Simulation summary

We ran PBE on K2NaGaP2 [C2/c] and found that its lattice parameter a is 9.253 angstrom, its lattice parameter b is 14.63 angstrom and its c is 6.435 angstrom.
We ran AM05+U on HfMoWTiO8 [Pmmm] and found that its N(E) within ~0.4 eV of EF is 0.305 states/eV per atom, its spin polarisation of the electronic states near the Fermi level is 40.50 % and its largest local spin magnetic moment μ_spin is 2.157 μ_B.
When the (11-20) surface of TlInS2-III [P63/mmc] (3.8 Å film) is calculated with PBEsol, the average nearest-neighbor distance is 2.641 angstrom, the film thickness t from the outermost nuclear positions is 2.157 angstrom and the closest atom–atom distance is 2.486 angstrom.
When Heusler VMn2Al(110) surface (8.1 Å film) is calculated with PBEsol (remark: doubtful), the net magnetization is 0.70 Bohr magnetons per atom.
When Na2BrCl [P4/mmm] is calculated with LAK, the volume per atom is 23.5 Å^3/atom.
We ran PBEsol on niobium incorporated on the tungsten sublattice (Nb_{W}) in hübnerite (MnWO4) (1 in 4) and found that its lattice parameter a is 4.682 angstrom, its lattice parameter b is 5.680 angstrom, its c is 4.979 angstrom, its ⟨d⟩ from the doped site to its 6 NNs is 2.015 angstrom and its per-atom volume change ΔV/V0 is -1.707 %.
When the (110) surface of chalcopyrite CuAlS2 [I-42d] (7.5 Å film) is calculated with PBE, the IP is 5.53 eV.
We ran RPBE+D3(BJ) on zinc blende InP(110) surface [F-43m] (10.5 Å film) and found that its theoretical direct gap Eg,dir is 1.148 eV. Experiment gives bulk InP (F-43m) a band gap of 1.3 eV (300 K).
When a two-dimensional crystal of γ-GaSe [R3m] (4 layers) is calculated with LDA (remark: doubtful), the IP is 5.45 eV. In experiments on GaSe (P-6m2), the ionisation energy is 5.4 eV (ultraviolet photoemission in ultrahigh vacuum).
When Ti2ZrCN2 [I4mm] is calculated with r²SCAN, the lattice parameter a is 3.109 angstrom, the c is 13.34 angstrom, the density is 5.847 g/cm³, the average nearest-neighbor distance is 2.115 angstrom and the closest atom–atom distance is 2.055 angstrom.
We ran SevenNet-l3i5+D3(BJ) (machine-learned potential) on Al substituting for Si (site 4 of 5) in GeSi5N8 [Pm] (1 in 10) and found that its substitution energy E_sub is 1.52 eV.
We ran PBE on a slab model of the (0001) surface of MgSnO3 (about 10 Å thick, with Zn for the outermost Mg) and found that its IP is 6.92 eV.
When a neutral molybdenum monovacancy (V_{Mo}) in C14 Be2Mo (36-atom cell, Be-rich) is calculated with PET-OMAD-S (machine-learned potential), the ΔEf is 2.84 eV.
When alpha-LiAlO2 is calculated with CHGNet 0.3.0 (machine-learned potential), the volume per atom is 8.3 Å^3/atom. Measurements on LiAlO2 (P41212) find a volume of 10.52 Å³/atom (diffraction).
We ran PBE+D3 on a (001)-oriented surface of tetrarooseveltite (BiAsO4) (8.7 Å film) (remark: doubtful: it includes the strain energy of another functional's geometry) and found that its surface energy is 0.83 J/m².
When orthorhombic SrHfO3 [Pnma] is calculated with HSE06@PBE, the theoretical bandgap is 6.10 eV. Experiment gives SrHfO3 (Pnma) a band gap of 6.1 eV (film, spectroscopic ellipsometry).
We ran PBEsol on Sb substituting for Ge (site 1 of 2) in Si8C5Ge3 [P-4] (1 in 6) and found that its lattice parameter a is 4.862 angstrom, its c is 9.399 angstrom, its ⟨d⟩ from the doped site to its 4 NNs is 2.459 angstrom and its per-atom volume change ΔV/V0 is 1.261 %.
When Fe4Co(100) surface [C2/m] (11.4 Å film) is calculated with PBEsol (remark: doubtful), the N(E) within ~0.2 eV of EF is 0.732 states/eV per atom.
We ran WC on a slab model of the (010) surface of InGaN2 (about 12 Å thick (on the ordered crystal's own axes), with Y for the outermost In) and found that its IP is 2.99 eV.
When B1 HoS(110) surface (3.9 Å film) is calculated with revPBE (remark: doubtful), the N(E) within ~0.2 eV of EF is 0.754 states/eV per atom.
When CdHgSSe(11-20) surface [R3m] (8.5 Å film) is calculated with HSE06, the IP is 6.17 eV.
We ran PBE on the (100) surface of MnCoB2 [Pmn21] (4.5 Å film) and found that its average nearest-neighbor distance is 1.946 angstrom, its film thickness t from the outermost nuclear positions is 3.085 angstrom and its closest atom–atom distance is 1.775 angstrom.
When W2Mo2SeSTe6 [Cm] is calculated with optB88-vdW, the volume per atom is 25.6 Å^3/atom.
When lithium incorporated on the cadmium sublattice (Li_{Cd}) in monteponite (CdO) (1 in 16) is calculated with r²SCAN, the lattice parameter a is 4.698 angstrom, the ⟨d⟩ from the doped site to its 6 NNs is 2.343 angstrom and the per-atom volume change ΔV/V0 is -1.657 %.
We ran HSE06@PBE on MgZnO2(11-20) surface [P3m1] (9.8 Å film) and found that its conduction band minimum below the vacuum level is 3.37 eV.
When TiWSe4 [P-6m2] is calculated with PBE+D3(BJ) (remark: doubtful: the average over energy may be far from the value at the Fermi level itself, and can even change the other way), the N(E) within ~0.4 eV of EF is 0.318 states/eV per atom.
When NbAl(010) surface [Cmmm] (6.4 Å film) is calculated with PBEsol, the surface energy is 1.96 J/m².
When the (11-20) surface of delafossite YCuO2 [R-3m] (7.0 Å film) is calculated with PBEsol, the average nearest-neighbor distance is 1.887 angstrom, the film thickness t from the outermost nuclear positions is 5.129 angstrom and the closest atom–atom distance is 1.791 angstrom.
When AlB2P3(11-20) surface [P3m1] (8.5 Å film) is calculated with PBE+D3, the conduction band minimum below the vacuum level is 4.70 eV.
We ran MACE-MPA-0 (machine-learned potential) on Ti2CoAuGe2(100) surface [Pmn2_1] (3.8 Å film) and found that its surface energy is 1.39 J/m².
When a neutral Hf interstitial in HfWN [P31m] (27-atom cell, from the pure elements) is calculated with SevenNet-0 (machine-learned potential), the ΔEf is 4.35 eV.
We ran r²SCAN on Li4PH(001) surface [I4_1/a] (12.1 Å film) and found that its conduction band minimum below the vacuum level is 1.79 eV.